First-principles data

Si4C3Ge (P-43m) (P = 6 GPa) was studied in PET-OMAD-S (machine-learned potential), where its V/N equals 12.2 Å³ per atom.
Within r2SCAN, CuZnAs (P6_3mc) (+2.4% biaxial strain parallel to (11-20), zero out-of-plane strain) (remark: without LO-TO splitting) is found to have an ω_max(Γ) of 216 cm^-1.
Within PBEsol, CsRb2TeF (P4/mmm) is found to have a V/N of 34.8 Å³ per atom.
Within r²SCAN+D3(BJ)-ATM, brookite (TiO2) (under uniaxial strain of -0.8% in the [001] direction) is found to have a lowest zone-centre optic mode frequency (negative when imaginary) of 124.3 cm^-1, an average ε_∞ of 6.382 and a direction-averaged n(0) of 2.526. Experiment gives unstrained TiO2 (brookite, Pbca) a refractive index of 2.583 (single crystal, lower of two listed indices). Experiment gives unstrained TiO2 (rutile, P42/mnm) an electronic permittivity of 7 (single crystal, direction not clearly stated).
Within r²SCAN+D3(BJ), Si2Sb2TeSe5 (P1) (at 2 GPa) is found to have a lowest zone-centre optic mode frequency (negative when imaginary) of 42.69 cm^-1.
Within PBEsol, Sc3Rh2Pt (P4/mmm) (remark: doubtful) is found to have an electronic DOS in a window of about ±0.2 eV centered on the Fermi energy of 0.472 states/eV per atom.
AlB2-type NbB2 (+0.8% (10-10) biaxial strain) was studied in r2SCAN, where its c equals 3.349 Å, its density ρ equals 6.785 g/cm3, its mean nearest-neighbour distance equals 2.005 Å, its shortest Nb–neighbor distance in the first coordination shell equals 2.447 Å, its longest Nb bond length in the first coordination shell equals 2.458 Å and its lattice strain Δd/d_0 of the (10-10) planes equals -0.388 %. Measurements on unstrained NbB2 (hexagonal, P6/mmm) find c = 3.306 Å and a density of 6.98 g/cm³.
GdAu2Si2 (I4/mmm) was studied in PET-OMat-S (machine-learned potential), where its V/N equals 19.0 Å³ per atom. When it is measured, the volume is 18.30 Å³/atom (diffraction).
Mg2CdZnTe3Se (Pmm2) was studied in PBEsol+U, where its hole effective mass (harmonic mean over directions) equals 0.548 m_0 and its formation energy referenced to the Pmm2 phases of Mg2CdZnTe4 and Mg2CdZnSe4 equals 12.99 meV/atom.
Within LDA, Cs2RbZn3H9 (R-3m) is found to have an electronic DOS in a window of about ±0.4 eV centered on the Fermi energy of 0.071 states/eV per atom.
HfVB4 (Pmma) (periodic 2/2 multilayer) was studied in v2-sregTM, where its electronic DOS in a window of about ±0.4 eV centered on the Fermi energy equals 0.372 states/eV per atom.
Within r²SCAN+rVV10, TaHf2MoCo2 (Fmm2) is found to have a V/N of 15.7 Å³ per atom.
Within HSE06, ordered Pt2Ge0.5Si0.5 (P4/mmm) is found to have a calculated energy band gap of 0.00 eV.
Nb2Ge (P-62m) was studied in HSE06, where its electronic DOS in a window of about ±0.2 eV centered on the Fermi energy equals 0.740 states/eV per atom.
Within r2SCAN, AlBiO4 (Cmmm) is found to have a lowest zone-centre optic mode frequency (negative when imaginary) of 124.6 cm^-1.
Within PBEsol, ZrNi6Al (P4/mmm) (at 8 GPa) is found to have an electronic DOS in a window of about ±0.2 eV centered on the Fermi energy of 0.712 states/eV per atom.
InGa2Al2P5 (I-4m2) was studied in MS-B86bl, where its calculated energy band gap equals 1.64 eV.
SbSe (P-3m1) (on the lattice of SbS) was studied in r²SCAN+D3(BJ), where its lowest zone-centre optic mode frequency (negative when imaginary) equals 23.91 cm^-1.
Within r2SCAN, CoRu3Pd4Si4 (I-42m) is found to have a net spin moment of 0.28 μB per atom.
Ti3Zn2CuGa6 (C2/m) was studied in HSE06, where its v_t (polycrystal) equals 3.329 km/s and its Debye characteristic temperature from elastic data equals 447.0 K.
ordered HgBr0.5I0.5 (P4_2cm) was studied in r2SCAN (remark: doubtful: it includes the strain energy of another functional's geometry), where its formation energy equals -0.08 eV atom⁻¹.
Ag2InAlSe4 (I-4) was studied in PBEsol, where its VRH shear modulus G equals 16.08 GPa, its Young's modulus E in the Hill approximation equals 44.14 GPa, its elastic constant C11 equals 72.70 GPa, its elastic constant C12 equals 51.51 GPa and its elastic constant C13 equals 50.90 GPa.
ordered TiS1.25Te0.75 (P3m1) was studied in LDA, where its V/N equals 20.7 Å³ per atom.
Within OFR2, V4Fe3W (Im-3m) is found to have an electronic DOS in a window of about ±0.4 eV centered on the Fermi energy of 0.952 states/eV per atom, a spin polarization near the Fermi level of 40.46 %, a maximum site-projected spin moment of 1.292 μ_B and a formation energy referenced to the Pm-3m phases of VW and VFe of 37.83 meV/atom.